DFT results

Compound, Symmetry, System, measured, Method, Volume [Å³/atom]
Zr2SnSSe5, P3m1, -, -, r2SCAN+D3(BJ), 25.3
cubic ZnS, -, under uniaxial strain of +2% in the [001] direction, unstrained ZnS (F-43m): volume 19.84 Å³/atom (diffraction), Stillinger-Weber (force field), 19.9
SiSn, P-6m2, +0.8% biaxial strain in the (0001) plane, -, HSE, 27.4
L12 Pt3Sn, Pm-3m, -, volume 16.00 Å³/atom (diffraction), sX-LDA, 15.8